At the mBEEF level, a (110) surface slab of AlMoTi2 (about 14 Å thick, with W for the outermost Ti) shows a computed E_gap of 0.00 eV.
In the lab, HfTiO4 (orthorhombic alpha-PbO2 type, disordered, Pbcn) shows a formation enthalpy of -2034 kJ/mol (powder, 298 K, oxide-melt solution calorimetry with tabulated oxide enthalpies). According to r2SCAN+D3(BJ), HfTiO4 (I41md) has a ΔHf of -3.55 eV/atom.
According to WC, the (100) surface of Ba3In2Ge2 (Immm) (8.9 Å film) has a near-Fermi-level density of states (DOS, window half-width ≈ 0.2 eV) of 0.854 states/eV per atom.
At the optPBE-vdW level, CoRhAs2 (Pmn21) shows a near-Fermi-level density of states (DOS, window half-width ≈ 0.4 eV) of 0.558 states/eV per atom.
According to DFT-HSE06, a (100)-oriented surface of tetragonal Fe7Mn (I4/mmm, #139) (3.9 Å film) (remark: doubtful) has an electron work function of 4.71 eV.
At the DFT-r2SCAN level, a (100)-oriented surface of tetragonal Al4Si (I4/m, #87) (12.5 Å film) shows a surface energy γ of 1.05 J m⁻².
At the DFT-PBEsol level, a (100)-oriented surface of tetragonal Co3Ta (I4/mmm, #139) (3.6 Å film) shows a magnetization M of 0.45 μB per atom.
In experiments on AgSbS2 (phase not stated), the band gap is 1.72 eV. At the HSEsol+SOC level, AgSbS2 (Pnma) shows a computed E_gap of 1.85 eV.
At the DFT-r2SCAN level, GaAl2B2P5 (Imm2) shows a ρ of 3.014 g/cm3, an average distance from each atom to its closest neighbor of 2.110 Å, a lattice parameter a of 3.556 Å, a b lattice parameter of 17.89 Å, a c-axis length of 5.200 Å and an average P nearest-neighbor distance of 2.031 Å.
According to DFT-PBEsol, Ge substituting for In (next to 4 As) in In2PAs (Pmn21) (1 in 16) (remark: doubtful) has a substitutional energy of 0.78 eV.
According to HISS, a (110)-oriented surface of cubic AlNiMoTa (F-43m, #216) (10.8 Å film) has a near-Fermi-level density of states (DOS, window half-width ≈ 0.2 eV) of 0.303 states/eV per atom.
At the DFT-r2SCAN level, a neutral Zn-on-Ni antisite (site 1 of 2) in Ni4ZnO5 (C2/m) (30-atom cell, from the pure elements) (remark: not the ground state) shows a formation enthalpy of -0.92 eV.